DFT results

Hf3Si2 in P4/mbm, Pt substituting for Hf (4-fold site), 1 in 24
functional: r2SCAN
energy of substitution: 0.02 eV

HfPdSi<sub>2</sub> in Pmc2<sub>1</sub>
functional: HSE06
remark: doubtful: it includes the strain energy of another functional's geometry
E<sub>form</sub>: -0.51 eV atom⁻¹

La<sub>5</sub>SiTe<sub>4</sub>(110) in I4/m, t<sub>film</sub> = 14.2 Å
functional: HSE06
N(E) within ~0.2 eV of E<sub>F</sub>: 0.466 states/eV per atom

RuB2 in Pmmn, Si substituting for Ru, 6.25% Si
functional: HSE12
N(E) within ~0.4 eV of E<sub>F</sub>: 0.138 states/eV per atom

Ni<sub>3</sub>In(0001) in P6<sub>3</sub>/mmc, t<sub>film</sub> = 4.2 Å
functional: HSE12s
remark: doubtful
work function: 4.22 eV

Cd<sub>4</sub>Zn<sub>4</sub>S<sub>7</sub>Se in P3m1, Cu incorporated on the Zn sublattice (site 3 of 4), site fraction 1/12
functional: r2SCAN
lattice constant a: 3.991 Å
unit-cell edge length c: 26.36 Å
average distance from the dopant site to its 4 nearest neighbors: 2.350 Å
per-atom volume change ΔV/V<sub>0</sub>: -0.350 %

MnAu<sub>5</sub>In in P4/mmm, neutral Mn vacancy, 28 atoms/cell
functional: r2SCAN
average outward displacement of the defect's nearest neighbors: -0.026 Å
maximum change in position of a host atom: 0.074 Å

Pb<sub>2</sub>CdSSe<sub>2</sub>(100) in I4mm, t<sub>film</sub> = 8.4 Å
functional: HSE06
ionization potential: 5.21 eV

Sc<sub>2</sub>Co<sub>3</sub>Si in P6<sub>3</sub>/mmc, In incorporated on the Si sublattice, site fraction 1/6
functional: MACE-MPA-0 (machine-learned potential)
energy of substitution: 2.44 eV

Rb2In2PoTe in P-1
functional: PET-MAD-S 1.6 (machine-learned potential)
E<sub>form</sub>: -0.79 eV atom⁻¹

TiPtGa in P63/mmc, (11-20) surface, 8.7 Å film
functional: HSEsol
remark: doubtful: it includes the strain energy of another functional's geometry
E<sub>surf</sub>: 2.19 J m⁻²

Y8BiTe4Se3 in R-3m
functional: r²SCAN+D3(BJ)-ATM
N(E) within ~0.4 eV of E<sub>F</sub>: 0.452 states/eV per atom

FePd<sub>3</sub> in I4/mmm
functional: BLYP
remark: doubtful: it includes the strain energy of another functional's geometry
E<sub>form</sub>: -0.08 eV atom⁻¹
measured: FePd3 (Pm-3m): formation enthalpy -63.99 kJ/mol (high-temperature direct synthesis calorimetry)

MgCdZnS<sub>3</sub>(010) in Imm2, t<sub>film</sub> = 7.9 Å
functional: LDA+U
theoretical direct gap E<sub>g</sub>,dir: 2.136 eV

CoAg<sub>3</sub>Ti<sub>4</sub> in C222
functional: r2SCAN
volume per atom: 15.9 Å^3/atom

LaGaGe in P3m1, Cu incorporated on the Ga sublattice, site fraction 1/8
functional: rev-vdW-DF2
theoretical HOMO-LUMO gap: 0.000 eV

MgHf<sub>2</sub>Ir<sub>3</sub> in P4/mmm
functional: HSE06
remark: doubtful: it includes the strain energy of another functional's geometry
E<sub>form</sub>: -0.94 eV atom⁻¹

SbGaS2Te in Cc, (010) surface, 9.3 Å film
functional: N12
ionization potential: 5.31 eV

stannite Cu<sub>2</sub>HgSnSe<sub>4</sub> in I-42m, Re incorporated on the Sn sublattice, site fraction 1/4
functional: N12
remark: doubtful: it includes the strain energy of another functional's geometry
energy of substitution: 2.45 eV

Cd2HgO3 in Cc
functional: HSEsol
theoretical bandgap energy: 1.25 eV

CdSnGe<sub>2</sub>O<sub>6</sub> in C2/c
functional: MACE-MPA-0 (machine-learned potential)
bulk modulus: 57 GPa

CaCoC<sub>2</sub>O<sub>6</sub> in R-3, S incorporated on the O sublattice, site fraction 1/24
functional: HSE06
theoretical largest eigenvalue gap in the neighborhood of the Fermi level: 4.177 eV
theoretical HOMO-LUMO gap: 4.177 eV
M<sub>tot</sub> per cell: 12 Bohr magnetons
maximum site-projected spin moment: 2.736 Bohr magnetons

Cr<sub>3</sub>GeC in Cmcm, Ga incorporated on the Ge sublattice, site fraction 1/6
functional: PBEsol
lattice constant a: 2.837 Å
cell length b: 10.10 Å
unit-cell edge length c: 7.590 Å
average distance from the dopant site to its 8 nearest neighbors: 2.540 Å
per-atom volume change ΔV/V<sub>0</sub>: 0.076 %

PbS(11-20) in P6<sub>3</sub>/mmc, t<sub>film</sub> = 12.2 Å
functional: HSE06
theoretical direct gap E<sub>g</sub>,dir: 1.251 eV
measured: bulk PbS (rocksalt, Fm-3m): smallest direct gap 0.41 eV (300 K, direct)

LaY<sub>2</sub>In<sub>6</sub>(10-10) in P6/mmm, t<sub>film</sub> = 7.4 Å
functional: PBEsol
E<sub>surf</sub>: 0.86 J m⁻²

BaZnAlSi<sub>2</sub>(100) in I-4m2, t<sub>film</sub> = 4.4 Å
functional: PBEsol
E<sub>surf</sub>: 0.84 J m⁻²

CaAg<sub>3</sub>Ga<sub>2</sub> in P6/mmm
functional: r²SCAN+SOC
N(E) within ~0.4 eV of E<sub>F</sub>: 0.370 states/eV per atom

Hf<sub>3</sub>TiCr<sub>2</sub>Ir<sub>2</sub> in I4mm
functional: PBEsol
ν (Hill average): 0.322
polycrystalline longitudinal sound velocity: 4.503 km/s
transverse sound velocity v<sub>t</sub> of the polycrystalline aggregate: 2.310 km/s
θ<sub>D</sub>^el: 306.8 K

Y<sub>2</sub>IrPt<sub>3</sub>Al<sub>4</sub> in P-4m2, neutral Y vacancy, vs. pure elements, 40 atoms/cell
functional: PET-OMAD-S (machine-learned potential)
energy of formation: 3.85 eV

Ba<sub>4</sub>Sn<sub>3</sub>TeS<sub>12</sub> in Pm
functional: PET-OMat-S (machine-learned potential)
E<sub>form</sub>: -1.01 eV atom⁻¹

AuGaS<sub>2</sub>(11-20) in R-3m, t<sub>film</sub> = 5.4 Å
functional: optPBE-vdW
remark: doubtful: it includes the strain energy of another functional's geometry
E<sub>surf</sub>: 0.49 J m⁻²

Li<sub>2</sub>WF<sub>6</sub> in P-31m, neutral W self-interstitial, vs. pure elements, 27 atoms/cell
functional: PBEsol
energy of formation: 2.93 eV